Computed values

Calculations on a neutral vacant vanadium site in Mo1 S2 Se2 V1 [P-6m2, #187] (supercell of 24 atoms) with rev-vdW-DF2 yield a mean outward shift of the defect site's first shell of neighbours of 0.036 Å and a largest shift of a host atom of 0.048 Å.

With MACE-MPA-0 (machine-learned potential), we obtain for Hf on the In site in ordered In<sub>0.4</sub>Al<sub>0.6</sub>P<sub>0.8</sub>As<sub>0.2</sub> [Cm, #8] (1-in-6 replacement) a substitution energy of -0.2 eV.

With r2SCAN+D4, we obtain for a neutral vacant Na site in hexagonal Na<sub>3</sub>Bi [P6<sub>3</sub>/mmc, #194] (supercell of 24 atoms) (remark: doubtful: the moment doesn't fit the electron count, so bands are partly filled on this k-mesh) a net spin moment of the cell of 0.840 μB and a largest spin moment on one atom of 0.101 μB.

Calculations on Bi substituting for Si (site 2 of 5) in Si5C4Ge [Cm] (1 in 15) with SevenNet-0 (machine-learned potential) yield a substitution energy of 3.7 eV.

Calculations on the (100) surface of HfTiO4 [C2/m] (5.0 Å film) with WC yield an ionization potential of 5.7 eV.

With DFT-PBE, we obtain for neutral H at an interstitial site in Cl1 Li1 O6 Pd1 [P312, #149] (supercell of 27 atoms) a net spin moment of the cell of 1 μB and a largest spin moment on one atom of 0.163 μB.

With DFT-PBE, we obtain for N on the O site (next to 1 Ta) in O8 Sc1 Ta2 Y1 [P2, #3] (1-in-16 replacement) a net spin moment of the cell of 1 μB.

Calculations on Pb1 Se2 Sn1(100) [P4/nmm, #129] (8.7 Å thick film) with DFT-PBEsol (remark: doubtful: it includes the strain energy of another functional's geometry) yield a surface energy of 0.3 J/m².

Calculations on C1 N2 Nb2 Zr1(010) [Immm, #71] (6.7 Å thick film) with DFT (r2SCAN) yield a computed band gap of 0.0 eV.

With DFT-PBE, we obtain for N substituting for O in PbSb2O6-type CaSb2O6 [P-31m] (16.7% N) a computed gap between filled and empty levels of 1.080 eV.

With DFT-PBEsol, we obtain for Pd1 Pt1 W1 [Imm2, #44] a lowest optical phonon at the zone centre (negative if imaginary) of 118.9 cm⁻¹.

Calculations on Nb1 O4 Ti1(100) [I-4m2, #119] (3.9 Å thick film) with MACE-MPA-0 (machine-learned potential) yield a surface energy of 0.6 J/m².

Experimentally, O2 Ti1 (phase not stated) has a formation enthalpy of -944.7 kJ/mol (298 K). Calculations on O2 Ti1 [Pnma, #62] with DFT (LDA) (remark: doubtful: it includes the strain energy of another functional's geometry) yield an energy of formation of -3.3 eV per atom.

Calculations on the (10-10) surface of bromellite (BeO) (18.7 Å thick film) with MACE-MPA-0 (machine-learned potential) yield a surface energy of 1.4 J/m².

Calculations on ordered Ba<sub>0.5</sub>Sr<sub>0.5</sub>ZrO<sub>3</sub> [Cmcm, #63] with MACE-MPA-0+D3(BJ) (machine-learned potential) yield an energy of formation of -3.5 eV per atom.

With vdW-DF-cx, we obtain for a 2D sheet of ordered MoS<sub>0.5</sub>Se<sub>1.5</sub> [P2/m, #10] (1-layer-thick film) (remark: doubtful) an ionization potential of 5.4 eV.

With DFT (LDA), we obtain for Cl2 I1 Li3 [I4/mmm, #139] a mean electron mass of 0.45 electron masses.

When undoped WSe2 (2H, P63/mmc) is measured, the band gap is 1.2 eV. Calculations on Bi on the Se site in 2H-WSe<sub>2</sub> (1-in-16 replacement) with PBE+D3(BJ) (remark: doubtful: the moment doesn't fit the electron count, so bands are partly filled on this k-mesh) yield a computed widest gap near the Fermi level of 0.662 eV and a computed gap between filled and empty levels of 0.000 eV.

With DFT-PBE, we obtain for GaAlP2 [Pm] (remark: doubtful: it includes the strain energy of another functional's geometry) an energy of formation of -0.5 eV per atom.

With RPBE, we obtain for Fe1 Mn2 Sn1(100) [Ama2, #40] (4.2 Å thick film) a computed band gap of 0.0 eV.

With DFT (r2SCAN), we obtain for ordered Al<sub>0.25</sub>In<sub>0.75</sub>N [P-43m, #215] a transverse speed of sound in a polycrystal of 3.305 km/s and an elastic Debye temperature of 455.2 K.

Calculations on TaNbN2 [P-6] with DFT-PBEsol yield a density of states within about 0.4 eV of the Fermi level of 0.119 states/eV per atom.

With DFT-PBEsol, we obtain for Al4As3Sb [P3m1] a computed widest gap near the Fermi level of 0.570 eV and a computed gap between filled and empty levels of 0.570 eV.

Experimentally, P (phase not stated) has a density of 1.82 g/cm³ (300 K). With r2SCAN+D3(BJ), we obtain for A7 P a lattice constant a of 3.441 Å, a lattice constant c of 9.036 Å, a density of 3.330 g/cm³, a mean distance to the nearest neighbour of 2.287 Å and a mean distance from P to its 3 nearest neighbours of 2.287 Å.